Simulation summary

[PBEsol] spinel TiMn₂O₄ in Fd-3m (remark: not the ground state): volume = 11 Å³ per atom [lab value: volume 11.67 Å³/atom (diffraction)]
[PBEsol] CoNiSi2 in Pmc21: volume = 12 Å³ per atom
[PBE+D3(BJ)] As2Sb2Se3Te3 in Cm: volume = 27 Å³ per atom
[PET-MAD-S 1.6 (machine-learned potential)] ordered Ta₀.₇₅Nb₀.₂₅P in C2: volume = 16 Å³ per atom
[PET-OMat-S (machine-learned potential)] Co₂Mg in P6₃/mmc: volume = 13 Å³ per atom
[optB88-vdW] SnGe3 in P3m1: volume = 27 Å³ per atom
[r²SCAN] lonsdaleite Ge: volume = 23 Å³ per atom [lab value: Ge (Fd-3m): volume 22.63 Å³/atom (diffraction)]
[PET-MAD-S 1.6 (machine-learned potential)] Ti₂NbHf₂C₅ in Imm2: volume = 11 Å³ per atom